titanium niobium nitride TiNb2N [P4/nmm], constrained to the HfNb2N lattice; PBEsol; lowest zone-centre optic mode frequency (negative when imaginary): 78.18 cm-1
intermetallic TaIr5Al4 [P4/mmm]; PET-OMAD-S (machine-learned potential); C44: 135.6 GPa; Voigt-Reuss-Hill Poisson ratio ν_VRH: 0.286; longitudinal acoustic velocity (polycrystalline average): 5.153 km/s; transverse acoustic velocity vT in polycrystalline form: 2.821 km/s; Debye temperature derived from elastic moduli: 390.4 K
PbFCl-type LaSeF [P4/nmm]; B3PW91; calculated minimum vertical band gap: 2.423 eV [measured: band gap 2.3 eV (powder, diffuse reflectance)]
calcium strontium fluoride CaSrF2 [R-3m]; PBEsol; density of states within about 0.2 eV of the Fermi energy: 0.475 states/eV per atom; ⟨vF⟩: 2.514 10⁵ m/s; arithmetic mean of the Voigt and Reuss shear moduli: 18.94 GPa; aggregate Young's modulus Y (VRH): 49.55 GPa; C11: 66.84 GPa; C12: 33.47 GPa
Zn5OSe4 [I-4m2]; HSE06; lowest zone-centre optic mode frequency (negative when imaginary): 50.46 cm-1
famatinite-type Cu3SbSe4; MS-PBEl; formation enthalpy: -0.1 eV per atom [measured: formation enthalpy -178 kJ/mol (at 298 K, by electromotive force measurements)]
intermetallic YZn3Al4 [P4/mmm]; r2SCAN+SOC; density of states within about 0.2 eV of the Fermi energy: 0.197 states/eV per atom
tin manganese sulfide SnMn2S6 [P-3m1]; r²SCAN (remark: doubtful: it includes the strain energy of another functional's geometry); formation enthalpy: -0.7 eV per atom